DFT results

crystal  space group  case  functional  result  measured
Nb₂CSTe  No. 156  -  PBEsol+DMFT  largest local d moment surviving at long times in the paramagnet 0.086 Bohr magnetons; largest instantaneous d-shell moment m_inst 1.691 Bohr magnetons; quasiparticle mass renormalization 1.059  -
NaNbWO₆  No. 113  biaxially strained by -1% in the (001) plane  evGW0@r2SCAN  theoretical direct gap Eg,dir 4.202 eV  -
Pb₄SSe₂Te  No. 99  -  PBEsol  atomic volume 29.3 A^3/atom  -
C4H7I2NTe2  Cc  -  WC  hole effective mass (harmonic mean over directions) 3.228 m0  -
Pb₄CdSe₅  No. 71  -  r2SCAN  ΔHf -0.66 eV per atom  -
Sr₄PBiSe  No. 107  -  revTPSS  atomic volume 37.5 A^3/atom  -
Ca2AlGaN2  P4mm  -  HSE06  theoretical E_gap 0.00 eV  -
BaAg2SiO3Se  Cmm2  -1% biaxial strain in the (100) plane  MS-B86bl  theoretical direct gap Eg,dir 0.766 eV  -
Y₄TiP₅  No. 87  -  PBEsol  ΔHf -1.51 eV per atom  -
CaYSe₂  No. 123  -  r2SCAN  atomic volume 24.7 A^3/atom  -
Sn₃PbTe₄  No. 221  1.5 GPa  HSE06  atomic volume 31.7 A^3/atom  -
CsZn4Sb2As  P4/mmm  -  PET-OMat-S (machine-learned potential)  modulus of rigidity (Hill average) 11.60 GPa; aggregate Young's modulus Y (VRH) 30.06 GPa; elastic stiffness coefficient c11 54.15 GPa; elastic stiffness coefficient c12 22.74 GPa; elastic stiffness coefficient c13 15.00 GPa; elastic stiffness coefficient c33 26.14 GPa  -
C₁₄H₁₀N₂  No. 14  0.5 GPa  r2SCAN+D3(BJ)  atomic volume 8.7 A^3/atom  C14H10N2 (P21/c) at ambient pressure: volume = 9.51 Å³/atom (296 K, diffraction)
Na₂Li₂TaO₄  No. 12  -  PET-OMat-S (machine-learned potential)  atomic volume 12.0 A^3/atom  -
FrMnBi  No. 129  -  HSE06  theoretical direct gap Eg,dir 0.931 eV; largest single-site spin moment (m_max) 4.370 Bohr magnetons  -
Mn2Ni9Sb  P4/mmm  -  SevenNet-0 (machine-learned potential)  compression modulus 169 GPa  -